Simulation summary

Compound & Space group & System & observed & Method & Remark & Result \\
\hline
C$_{20}$H$_{8}$N$_{2}$S$_{4}$ & #14 & at 1 GPa & C20H8N2S4 (P21/c): a = 25.72, c = 17.064 Å (single crystal, 173.1 K, single-crystal X-ray diffraction, on the paper's own axes) & HSE06+D3 & - & lattice constant a 11.03 Å; lattice constant b 4.957 Å; lattice constant c 17.55 Å; density 1.768 g/cm³; mean distance to the nearest neighbour 1.270 Å; shortest distance from H to its first shell of neighbours 1.078 Å \\
C$_{16}$F$_{8}$I$_{2}$ & #14 & at 2 GPa & C16F8I2 (P21/c) at ambient pressure: volume = 15.33 Å³/atom (123 K, diffraction) & rVV10 & - & volume 13.4 Å³/atom \\
Mo$_{3}$V$_{5}$ & #123 & +1.2% uniaxial strain along [001] & - & r2SCAN meta-GGA & - & mean transverse strain -0.396 % \\
Ni$_{3}$Se$_{4}$V & #111 & -1% biaxial strain in the (001) plane & - & PET-OMat-S (machine-learned potential) & - & volume 19.3 Å³/atom \\
BrIRb & #8 & on the lattice of CsIBr & - & HISS & doubtful & electron effective mass 0.48 m_e \\
CoTa$_{5}$V$_{4}$ & #123 & on the lattice of Ta5Mn4Co & - & DFT (PBEsol) & - & mean distance to the nearest neighbour 2.613 Å; mean distance from the V site to its 8 nearest neighbours 2.633 Å \\
AlPSe & #11 & - & - & rev-vdW-DF2 & - & lowest optical phonon at the zone centre (negative if imaginary) 87.64 cm⁻¹ \\
Au$_{2}$GaTi & #123 & - & - & DFT (PBEsol) & - & density of states within about 0.2 eV of the Fermi level 0.693 states/eV per atom; mean Fermi velocity 4.707 10⁵ m/s; spin polarisation near the Fermi level -2.82 %; elastic constant C11 158.2 GPa; elastic constant C12 104.3 GPa; elastic constant C13 116.6 GPa \\
BrCdCl$_{2}$K & #123 & - & - & DFT (PBEsol) & - & bulk modulus 33 GPa \\
Fe$_{3}$MnNi$_{7}$Pt & #47 & - & - & DFT (PBEsol) & - & magnetic moment 1.38 μB/atom \\
Co$_{2}$Ga$_{2}$IrNi$_{3}$ & #115 & - & - & SevenNet-l3i5 (machine-learned potential) & - & elastic constant C44 92.82 GPa; Poisson's ratio (Hill average) 0.358; longitudinal speed of sound in a polycrystal 4.934 km/s; transverse speed of sound in a polycrystal 2.317 km/s; elastic Debye temperature 338.9 K \\
LiPt$_{3}$Sb$_{4}$Sr$_{2}$ & #115 & - & - & mBEEF & doubtful: it includes the strain energy of another functional's geometry & formation energy -0.95 eV/atom \\